According to DFT (LDA), gallium nitride (GaN) [P6₃/mmc, no. 194] has a mean atomic volume of 15 Å³ per atom. As measured, GaN (P63mc) has a volume of 11.52 Å³/atom (diffraction).
At the r2SCAN+rVV10 level, AlGaAsP [Pmm2] (-2.4% biaxial strain in the (010) plane) shows a mean atomic volume of 21 Å³ per atom.